L11 NiCu by PBEsol => volume 10.8 Å^3/atom
Co2Cu (space group C2/m) by PBE => volume 11.2 Å^3/atom
Ti3Te4 (space group C2/m) by PBE => volume 24.2 Å^3/atom
Co2PBr (space group P-6m2) by PBE => volume 14.5 Å^3/atom
B4AlSb5 (space group Imm2) by PET-OMAD-S (machine-learned potential) => volume 19.7 Å^3/atom
Cs2AgF4 (space group I4/mmm) by PET-MAD-S 1.6 (machine-learned potential) => volume 20.7 Å^3/atom [experimental value: volume = 21.27 Å³/atom (diffraction)]
β-gallium(III) nitride by PBE => volume 11.8 Å^3/atom [experimental value: GaN (P63mc): volume = 11.52 Å³/atom (diffraction)]
t-tellurium by revPBE+D3(BJ) => volume 32.0 Å^3/atom [experimental value: volume = 33.99 Å³/atom (diffraction)]